Calculated properties

Compound & Symmetry & System & Method & Remark & Result & expt. \\
\hline
Ta2RuCo & P4/mmm & - & optB86b-vdW & not the ground state & calculated band gap 0.00 eV & - \\
ordered Sn0.5Ge0.5 & I-4m2 & at 6 GPa & DFT-PBEsol & - & change in volume -7.213 % & - \\
2H-tungsten diselenide & - & - & GFN1-xTB (tight binding) & - & calculated smallest direct gap 1.970 eV & smallest direct gap = 1.62 eV (300 K, piezoreflectance) \\
Nb5CN4 & R-3m & - & DFT (r2SCAN) & - & density of states within about 0.2 eV of the Fermi level 0.399 states/eV per atom & - \\
Cu4ClI3 & Cm & +5.4% shear strain between [001] and [010] & HSE03 & - & calculated smallest direct gap 2.034 eV & - \\
CrMoSb4 & P2 & (010) in-plane biaxial strain of -3% & PET-OMat-S (machine-learned potential) & - & energy relative to the unstrained cell 22.87 meV/atom; mean in-plane stress, positive in tension -5.228 GPa & - \\
In2ScYN4 & Cm & (100) in-plane biaxial strain of +1% & DFT (r2SCAN) & - & lattice constant a 10.95 Å; lattice constant b 3.361 Å; lattice constant c 5.767 Å; density 6.658 g/cm³; mean distance to the nearest neighbour 2.304 Å; shortest distance from N to its first shell of neighbours 2.232 Å & - \\
GaScO3 & R3c & (0001) in-plane biaxial strain of +1% & DFT-PBE & - & energy relative to the unstrained cell 2.338 meV/atom; mean in-plane stress, positive in tension 3.641 GPa & - \\
NbLiS3 & R-3c & - & DFT-PBE & doubtful & density of states within about 0.2 eV of the Fermi level 0.096 states/eV per atom & - \\
Al3As2Sb & Cm & (001) in-plane biaxial strain of +3% & DFT (LDA) & - & calculated smallest direct gap 1.208 eV & - \\
AuBiSbCl & R3m & at 1 GPa & hybrid DFT (HSE06) & - & calculated smallest direct gap 1.519 eV & - \\
Cu2MnO3 & Pmmn & - & DFT (r2SCAN) & - & magnetic moment 0.00 μB/atom & - \\
Mn2HfTiO6 & R3 & -0.5% biaxial strain in the (0001) plane & DFT (LDA) & - & calculated band gap 0.58 eV & - \\
Li2GeO3 & Cmc21 & -0.8% biaxial strain in the (001) plane & HSE06@PBE & - & calculated band gap 5.59 eV & unstrained Li2GeO3 (Cmc21): optical gap = 6.0 eV \\
ordered In0.875Al0.125As & Pmm2 & - & DFT (r2SCAN) & - & lattice constant a 4.281 Å; lattice constant b 8.566 Å; lattice constant c 12.09 Å; density 5.356 g/cm³; mean distance to the nearest neighbour 2.595 Å; shortest distance from As to its first shell of neighbours 2.481 Å & - \\
W2NbTa2C5 & R-3m & at 5 GPa & DFT-PBE & - & calculated band gap 0.00 eV & - \\
lanthanum lutetium oxide & P3m1 & (0001) in-plane biaxial strain of +0.5% & HSE06@PBE & - & calculated smallest direct gap 6.015 eV & unstrained LaLuO3 (perovskite, Pnma): optical gap = 5.6 eV \\
IrNi3Si8 & P4/mmm & - & DFT (r2SCAN) & - & calculated band gap 0.00 eV & - \\
Sn3SSe2 & Immm & - & PET-OMat-S (machine-learned potential) & - & bulk modulus 50 GPa & - \\
PtTiSi2 & Pmn21 & (100) in-plane biaxial strain of -2% & DFT-PBE & - & volume 14.4 Å³/atom & - \\
ordered GaAs0.25Sb0.75 & P-43m & - & DFT-PBEsol & - & bulk modulus 55 GPa & - \\
ordered Sc0.5Al0.5N & P4/mmm & (100) in-plane biaxial strain of +1.5% & DFT-PBE & doubtful & lowest optical phonon at the zone centre (negative if imaginary) -35.89 cm⁻¹; mean electronic relative permittivity 9.214; long-wavelength refractive index (mean over directions) 3.035 & - \\
Ti2ZrN3 & P-3m1 & P3m1 atomic arrangement with 33% mixed pairs & DFT-PBE & - & calculated band gap 0.00 eV & - \\
ordered AlP0.5As0.5 & R3m & - & GFN1-xTB (tight binding) & - & elastic constant C44 29.46 GPa; Poisson's ratio (Hill average) 0.290; Vickers hardness (empirical estimate) 5.070 GPa; longitudinal speed of sound in a polycrystal 6.057 km/s; transverse speed of sound in a polycrystal 3.294 km/s; elastic Debye temperature 393.8 K & - \\